Compound  Symmetry  Case  Functional  Remark  Result  expt.
CaNi2P2  I4/mmm, #139  -  DFT-PBEsol  -  DOS within ~0.2 eV of EF 0.425 states/eV per atom; VRH shear modulus G 81.70 GPa; E_VRH 203.0 GPa; elastic stiffness c11 249.7 GPa; elastic stiffness c12 52.91 GPa; elastic stiffness c13 85.32 GPa  -
L10 PdAg  P4/mmm  -  DFT-r2SCAN  -  DOS within ~0.2 eV of EF 0.382 states/eV per atom; Fermi-surface average of vF 7.948 10⁵ m/s  -
rock salt lanthanum monotelluride  -  -  PBE+D3(BJ)  -  DOS within ~0.2 eV of EF 0.581 states/eV per atom; Fermi-surface average of vF 8.153 10⁵ m/s  -
AuGeLu  P63mc, #186  -  DFT-PBEsol  doubtful  DOS within ~0.2 eV of EF 0.140 states/eV per atom  -
ScS  Fm-3m  on the lattice of ScSe  PBE+SOC  -  DOS within ~0.2 eV of EF 0.687 states/eV per atom; Fermi-surface average of vF 5.872 10⁵ m/s  -
full-Heusler HfNi2Sn  Fm-3m  -  DFT-r2SCAN  -  DOS within ~0.2 eV of EF 0.491 states/eV per atom; Fermi-surface average of vF 4.232 10⁵ m/s  -
hcp magnesium metal  P63/mmc, #194  pressure: 2 GPa  DFT (LDA)  doubtful  DOS within ~0.2 eV of EF 0.342 states/eV per atom  -
Ag2Na  Fd-3m, #227  under biaxial strain of +0.5% in the (001) plane  DFT-r2SCAN  -  DOS within ~0.2 eV of EF 0.270 states/eV per atom; unscreened plasma energy averaged over polarisation directions 6.217 eV; Drude ħω_p (ab-plane component) 6.234 eV; Drude ħω_p (c-axis component) 6.184 eV; mean ρ0 × λ over crystal directions 13.39 10⁻¹⁶ Ω m²; ρλ figure of merit for basal-plane transport 13.28 10⁻¹⁶ Ω m²  -
BMgNi3  Pm-3m, #221  constrained to the MgCNi3 lattice  DFT-PBEsol  -  DOS within ~0.2 eV of EF 0.730 states/eV per atom; largest local spin magnetic moment μ_spin 0.000 μB  -
ruthenium aluminide  P63/mmc, #194  -  DFT (LDA)  -  DOS within ~0.2 eV of EF 0.695 states/eV per atom; Fermi-surface average of vF 4.473 10⁵ m/s  -
molybdenum phosphide  I41md, #109  -  DFT-PBEsol  -  DOS within ~0.2 eV of EF 0.593 states/eV per atom; Fermi-surface average of vF 4.082 10⁵ m/s; VRH shear modulus G 121.0 GPa; E_VRH 310.8 GPa; elastic stiffness c11 407.1 GPa; elastic stiffness c12 179.4 GPa  -
ordered PtGe0.5Si0.5  P4/mmm, #123  -  DFT (LDA)  -  DOS within ~0.2 eV of EF 0.481 states/eV per atom; Fermi-surface average of vF 6.777 10⁵ m/s  -
sodium  Im-3m, #229  -  optB88-vdW  -  DOS within ~0.2 eV of EF 0.426 states/eV per atom; Fermi-surface average of vF 11.44 10⁵ m/s; unscreened plasma energy averaged over polarisation directions 6.255 eV; mean ρ0 × λ over crystal directions 13.81 10⁻¹⁶ Ω m²  plasma energy 5.7 eV (Drude fit to optical data)
fluorite-type LaH2  Fm-3m  -1.5% biaxial strain in the (001) plane  DFT-PBEsol  -  DOS within ~0.2 eV of EF 0.316 states/eV per atom; Fermi-surface average of vF 5.105 10⁵ m/s; unscreened plasma energy averaged over polarisation directions 3.977 eV; Drude ħω_p (ab-plane component) 4.039 eV; Drude ħω_p (c-axis component) 3.850 eV; mean ρ0 × λ over crystal directions 16.56 10⁻¹⁶ Ω m²  LaH2 (Fm-3m): plasma energy 3.88 eV (film, ellipsometry)
AlWCN  P3m1  -  DFT-PBEsol  -  DOS within ~0.2 eV of EF 0.243 states/eV per atom; Fermi-surface average of vF 4.007 10⁵ m/s; VRH shear modulus G 67.96 GPa; E_VRH 184.9 GPa; elastic stiffness c11 354.3 GPa; elastic stiffness c12 161.9 GPa  -
AlTa  P4/mmm, #123  -  DFT-PBE  -  DOS within ~0.2 eV of EF 0.393 states/eV per atom; Fermi-surface average of vF 5.919 10⁵ m/s; unscreened plasma energy averaged over polarisation directions 5.332 eV; Drude ħω_p (ab-plane component) 4.698 eV; Drude ħω_p (c-axis component) 6.416 eV; mean ρ0 × λ over crystal directions 12.76 10⁻¹⁶ Ω m²  -